Computed values

[GGA-PBEsol] Sc₂InYN₄ [R3̄m]: density = 5.900 g/cm³, mean distance to the nearest neighbour = 2.284 Å, lattice constant a = 3.279 Å, lattice constant c = 31.71 Å, mean distance from the Y site to its 6 nearest neighbours = 2.373 Å
[GGA-PBEsol] rock-salt SrSe, (001) in-plane biaxial strain of -3%: density = 4.884 g/cm³, mean distance to the nearest neighbour = 3.009 Å, shortest distance from Sr to its first shell of neighbours = 3.009 Å, longest distance from Sr to its first shell of neighbours = 3.128 Å, strain normal to the (001) plane = 0.839 % [measured: unstrained SrSe (Fm-3m): density 4.544 g/cm³]
[GGA-PBEsol] fluorite-type LuH₂, (001) in-plane biaxial strain of +2.25%: density = 9.411 g/cm³, mean distance to the nearest neighbour = 2.165 Å, shortest distance from H to its first shell of neighbours = 2.165 Å, longest distance from H to its first shell of neighbours = 2.165 Å, strain normal to the (001) plane = -1.973 % [measured: unstrained LuH2 (fluorite, Fm-3m): density 9.22 g/cm³]
[GGA-PBEsol] B2 RhAl [Pm3̄m]: density = 8.209 g/cm³, mean distance to the nearest neighbour = 2.575 Å, lattice constant a = 2.973 Å, mean distance from the Rh site to its 8 nearest neighbours = 2.575 Å [measured: density 8.1 g/cm³ (X-ray), a = 2.986 Å (CsCl type)]
[GGA-PBEsol] HfNi₂Si₂ [I4/mmm]: density = 8.840 g/cm³, mean distance to the nearest neighbour = 2.365 Å, lattice constant a = 3.711 Å, lattice constant c = 9.604 Å, mean distance from the Hf site to its 16 nearest neighbours = 2.949 Å
[GGA-PBEsol] Al₆P₅N [P31m]: density = 2.500 g/cm³, mean distance to the nearest neighbour = 2.172 Å, lattice constant a = 6.453 Å, lattice constant c = 6.093 Å, mean distance from N to its 4 nearest neighbours = 1.947 Å, mean distance from P to its 4 nearest neighbours = 2.363 Å
[GGA-PBEsol] ordered Mg₀.₅Hg₀.₅O [P4̄m2]: density = 7.372 g/cm³, mean distance to the nearest neighbour = 2.050 Å, lattice constant a = 3.406 Å, lattice constant c = 4.988 Å, mean distance from the Hg site to its 4 nearest neighbours = 2.258 Å
[GGA-PBEsol] LaCuSb₂ [P4/nmm]: density = 7.711 g/cm³, mean distance to the nearest neighbour = 2.899 Å, lattice constant a = 4.346 Å, lattice constant c = 10.17 Å, mean distance from the Cu site to its 8 nearest neighbours = 2.859 Å [measured: a = 4.367, c = 10.373 Å (295 K, powder XRD with Si standard)]
[GGA-PBEsol] AlAs, +1.5% uniaxial deformation along [001]: density = 3.676 g/cm³, mean distance to the nearest neighbour = 2.464 Å, shortest distance from As to its first shell of neighbours = 2.464 Å, longest distance from As to its first shell of neighbours = 2.464 Å, mean transverse strain = -0.490 % [measured: unstrained AlAs (F-43m): density 3.79 g/cm³ (298 K)]
[GGA-PBEsol] RhAl₃ [Pm3̄m]: density = 5.377 g/cm³, mean distance to the nearest neighbour = 2.718 Å, lattice constant a = 3.843 Å, mean distance from the Rh site to its 12 nearest neighbours = 2.718 Å
[GGA-PBEsol] Heusler HfPd₂Ga: density = 12.05 g/cm³, mean distance to the nearest neighbour = 2.743 Å, lattice constant a = 6.335 Å, mean distance from the Ga site to its 8 nearest neighbours = 2.743 Å
[GGA-PBEsol] Nb₃WAl₂C₂ [P3m1]: density = 8.018 g/cm³, mean distance to the nearest neighbour = 2.314 Å, lattice constant a = 3.070 Å, lattice constant c = 13.72 Å, mean distance from the Nb site to its 3 nearest neighbours = 2.166 Å
[GGA-PBEsol] L12 ZrAl₃ [Pm3̄m]: density = 4.232 g/cm³, mean distance to the nearest neighbour = 2.880 Å, lattice constant a = 4.073 Å, mean distance from the Al site to its 12 nearest neighbours = 2.880 Å [measured: a = 4.05 Å (L12 (α′, metastable)); ZrAl3 (tetragonal, I4/mmm): density 4.1 g/cm³]
[GGA-PBEsol] cubic BAs [F-43m], +1.2% biaxial strain in the (001) plane: density = 5.122 g/cm³, mean distance to the nearest neighbour = 2.082 Å, shortest distance from B to its first shell of neighbours = 2.082 Å, longest distance from B to its first shell of neighbours = 2.082 Å, strain normal to the (001) plane = -0.633 % [measured: unstrained BAs (F-43m): density 5.22 g/cm³]
[GGA-PBEsol] SrPbF4 [P4/mmm]: density = 6.213 g/cm³, mean distance to the nearest neighbour = 2.512 Å, mean distance from Pb to its 8 nearest neighbours = 2.544 Å, mean distance from Sr to its 8 nearest neighbours = 2.506 Å
[r²SCAN] Ba2MgWS6 [Fm-3m]: density = 4.826 g/cm³, mean distance to the nearest neighbour = 2.601 Å, lattice constant a = 9.759 Å, mean distance from the S site to its 2 nearest neighbours = 2.440 Å